{"compound": "AgScGe2O6", "space_group": "R-3", "method": "GGA-PBEsol", "mh* (harmonic average over directions) [m0]": 1.910}
{"compound": "silver(III) oxide (Ag2O3)", "space_group": "Fdd2", "method": "GGA-PBEsol", "theoretical band gap [eV]": 0.42}
{"compound": "C6Fe22In", "space_group": "Fm-3m", "method": "GGA-PBE", "unit cell dimension a [Å]": 10.55}
{"compound": "HfZr3O8", "space_group": "Pmm2", "system": "-0.8% biaxial strain in the (100) plane", "method": "GGA-PBE", "longest center-to-vertex distance in the Hf coordination polyhedron [Å]": 2.078, "out-of-plane strain normal to (100) [%]": 0.639}
{"compound": "Co9TaTiW", "space_group": "P4mm", "method": "GGA-PBEsol", "volume [Å³ per atom]": 11.2}
{"compound": "Ba2O6SnTi", "space_group": "P4/mmm", "system": "(110) in-plane biaxial strain of +1%", "method": "GGA-PBEsol", "unit cell dimension a [Å]": 4.064, "lattice constant c [Å]": 8.157, "mass per unit volume [g/cm^3]": 6.621, "avg. NN distance rNN [Å]": 2.170, "shortest Ba–X distance (X in the first shell) [Å]": 2.831, "longest center-to-vertex distance in the Ba coordination polyhedron [Å]": 2.927}
{"compound": "Cu2O3Sr", "space_group": "Cmmm", "system": "external pressure of 3 GPa", "method": "r²SCAN", "lowest optical phonon frequency at Γ (imaginary shown as negative) [1/cm]": 130.3}
{"compound": "ordered Sn0.5Ge0.5Se", "space_group": "R-3m", "system": "biaxially strained by +2.4% in the (0001) plane, cell otherwise fixed", "method": "GGA-PBE", "avg. NN distance rNN [Å]": 2.946, "shortest Sn–X distance (X in the first shell) [Å]": 3.046, "longest center-to-vertex distance in the Sn coordination polyhedron [Å]": 3.046}
{"compound": "TaSiC2", "space_group": "P63mc", "method": "revPBE", "electronic density of states near the Fermi level (within about 0.2 eV) [states/eV per atom]": 0.361}
{"compound": "2H-Si0.5Ge0.5", "method": "r²SCAN", "incompressibility [GPa]": 84}
{"compound": "LaScO3", "space_group": "P3m1", "method": "PET-OMat-S (machine-learned potential)", "remark": "doubtful: the cell is unstable against strain in DFT", "c11 [GPa]": 178.1, "c12 [GPa]": 131.9, "c13 [GPa]": 58.90, "c33 [GPa]": 126.5, "c44 [GPa]": 55.52}
{"compound": "BInPSb", "space_group": "R3m", "method": "r²SCAN", "theoretical band gap [eV]": 0.68}
{"compound": "CuPF4", "space_group": "Cmmm", "system": "at 8 GPa", "method": "SevenNet-0 (machine-learned potential)", "remark": "doubtful: it relaxed to a cell whose proportions differ from the given one's by over 8%", "volume [Å³ per atom]": 11.8}
{"compound": "ordered W0.5Mo0.5O3", "space_group": "Amm2", "system": "applied [100]–[010] shear of +3.6%", "method": "GGA-PBE", "strain energy per atom [meV atom⁻¹]": 3.429, "σ_shear [GPa]": 2.097}
{"compound": "copper(II) sulfide (CuS)", "space_group": "C2/c", "method": "GGA-PBEsol", "volume [Å³ per atom]": 15.6, "expt.": "CuS (P63/mmc): volume 17.01 Å³/atom (diffraction)"}
{"compound": "hexagonal gallium nitride", "system": "(0001) in-plane biaxial strain of +0.75%", "method": "r²SCAN", "strain energy per atom [meV atom⁻¹]": 1.813, "⟨σ∥⟩ (tension positive) [GPa]": 3.400}
{"compound": "Al7Co3Ti6", "space_group": "Pmm2", "system": "applied [100]–[010] shear of +1.2%", "method": "EAM (force field)", "strain energy per atom [meV atom⁻¹]": 0.403, "σ_shear [GPa]": 0.674}
{"compound": "ordered Ga0.5Al1.5O3", "space_group": "Cm", "system": "biaxially strained by +1.5% in the (001) plane, cell otherwise fixed", "method": "GGA-PBEsol", "strain energy per atom [meV atom⁻¹]": 5.464, "⟨σ∥⟩ (tension positive) [GPa]": 6.279}
{"compound": "Au4PbSnP4", "space_group": "Amm2", "system": "-1.5% biaxial strain in the (001) plane", "method": "r²SCAN", "volume [Å³ per atom]": 20.5}
{"compound": "Hf2PbSe6Sr", "space_group": "Amm2", "method": "PW91", "mh* (harmonic average over directions) [m0]": 0.265}
{"compound": "eta-AuSn4", "space_group": "Ccce", "method": "GGA-PBE", "E_form [eV/atom]": -0.07, "expt.": "AuSn4 (η, Aea2): formation enthalpy -38.7 kJ/mol (273 K)"}
{"compound": "O2PbZn", "space_group": "Pmma", "system": "in the SnZnO2 lattice", "method": "rVV10", "avg. NN distance rNN [Å]": 2.088, "Pb-site bond length averaged over the 4 nearest neighbours [Å]": 2.349}
{"compound": "HfO5S", "space_group": "Pnma", "method": "GGA-PBE", "remark": "doubtful", "mh* (harmonic average over directions) [m0]": 1.676}
{"compound": "Ge2NiPt3Si2", "space_group": "Pm", "system": "(010) in-plane biaxial strain of -0.8%", "method": "GGA-PBE", "longest center-to-vertex distance in the Ge coordination polyhedron [Å]": 2.865, "out-of-plane strain normal to (010) [%]": 0.991}
{"compound": "lead-tin yellow type I (Pb2SnO4)", "space_group": "P4_2/mbc", "system": "external pressure of 6 GPa", "method": "AM05", "mh* (harmonic average over directions) [m0]": 0.992}
{"compound": "CoF2", "space_group": "P42/mnm", "method": "GGA-PBEsol", "highest spin moment of any atom [μB]": 2.490, "shear modulus (VRH average) [GPa]": 21.96, "Young's modulus E in the Hill approximation [GPa]": 62.10, "VRH Poisson's ratio": 0.414, "isotropic aggregate VP [km/s]": 5.639, "polycrystalline transverse sound velocity [km/s]": 2.163, "expt.": "ordered moment 2.57 μB (for Co, at a low temperature), shear modulus 39.2 GPa (single crystal, Voigt-Reuss-Hill average of measured single-crystal constants), Poisson's ratio 0.347 (rutile, 298 K, Hill average from single-crystal elastic constants, ultrasonic pulse), longitudinal speed of sound 5.44 km/s (rutile, polycrystal), transverse speed of sound 2.92 km/s (rutile, polycrystal)"}
{"compound": "InP2Tl", "space_group": "R3m", "system": "(11-20) in-plane biaxial strain of +1%", "method": "GGA-PBE", "volume [Å³ per atom]": 27.9}
{"compound": "arsenic triselenide (As2Se3)", "system": "free-standing 2D crystal", "method": "HSE06@PBE", "remark": "doubtful: the step to a band edge, which was taken from another method's bands, may not hold here", "theoretical Eg^dir [eV]": 1.379}
{"compound": "HfO4W", "space_group": "Cmmm", "method": "PET-OMAD-S (machine-learned potential)", "volume [Å³ per atom]": 11.8}
{"compound": "GeO6Si2", "space_group": "C222", "system": "+2% strain applied along the [100] axis", "method": "GGA-PBEsol", "longest center-to-vertex distance in the Si coordination polyhedron [Å]": 1.622, "mean lateral strain ε_lat [%]": -0.708}
{"compound": "delta-WN", "space_group": "P-6m2", "method": "GGA-PBE", "lowest optical phonon frequency at Γ (imaginary shown as negative) [1/cm]": 448.3}
{"compound": "CrTiNbN3", "space_group": "P-3m1", "system": "+3.6% uniaxial strain along [0001]", "method": "PET-OMat-S (machine-learned potential)", "strain energy per atom [meV atom⁻¹]": 7.179, "longitudinal stress in uniaxial tension (+) or compression (−) [GPa]": 6.691}